Calculated properties

* Ir3Li in No. 187: PBE volume per atom 14.2 Å³ per atom [experiment: Ir3Li (Imm2): volume = 13.57 Å³/atom (diffraction)]
* Ca3Mg2Bi2Te2 in R-3m: r2SCAN volume per atom 31.2 Å³ per atom
* CaPd6Pb in P4/mmm: r2SCAN volume per atom 17.0 Å³ per atom
* Sr3Be4N4Te in I4/mcm: r2SCAN volume per atom 15.1 Å³ per atom